Simulation summary

Q: What does PET-OMAD-S (machine-learned potential) give for Ti4Al2CN (space group P-3m1) (-3.6% biaxial strain in the (10-10) plane, other dimensions held)?
A: The energy relative to the unstrained structure is 39.17 meV/atom and the mean in-plane stress σ∥ (positive = tensile) is -14.42 GPa.

Task: estimate the DFT (PBE) result for Ge1 Si1 Sn1 (space group Imm2) (+3% [100] uniaxial strain, lateral dimensions fixed) (remark: doubtful).
Answer: density of states N(E) averaged over approximately EF ± 0.2 eV 0.076 states/eV per atom

Task: estimate the DFT (r2SCAN) result for Al1 O6 Sc1 Y2 (space group R3).
Answer: hole effective mass (harmonic mean over directions) 1.950 mₑ

Q: What does DFT (PBE) give for hexagonal LiIO3 ((0001)-plane biaxial strain: -2%)?
A: The wavenumber of the lowest-lying optical phonon at the Brillouin zone centre (negative if imaginary) is 96.92 cm^-1, the average high-frequency dielectric constant is 3.809, the direction-averaged n(0) is 1.952 and the birefringence (ne − no) is -0.127.
Experiment gives unstrained LiIO3 (P63) an electronic permittivity of 3.06 (along c, measured optical dielectric tensor) and a refractive index of 1.86 (single crystal). Experiment gives unstrained LiIO3 (α, P63) a size of the birefringence of 0.15 (single crystal, approximate, no - ne).

Q: What does DFT (PBE) give for Hg2 S1 Te1 (space group R-3m) (in the Pb2TeS lattice) (remark: doubtful)?
A: The Fermi-surface average of vF is 5.175 10⁵ m/s.

Task: estimate the DFT (PBE) result for Cl1 H1 Na2 (space group P4/mbm).
Answer: wavenumber of the lowest-lying optical phonon at the Brillouin zone centre (negative if imaginary) -85.88 cm^-1 and average high-frequency dielectric constant 2.825

Q: What does DFT (PBEsol) give for beta-AgAlO2 ((010)-plane biaxial strain: +2.4%) (remark: without LO-TO splitting)?
A: The highest-frequency Γ mode without LO–TO splitting is 825 cm^-1.
In experiments on unstrained AgAlO2 (3-layer polytype, R-3m), the highest zone-centre phonon is 711 cm⁻¹ (powder, Raman).

Q: What does DFT (r2SCAN) give for Li1 Sc1 Sn1 (space group F-43m)?
A: The average volume per atom is 21.0 Å3/atom.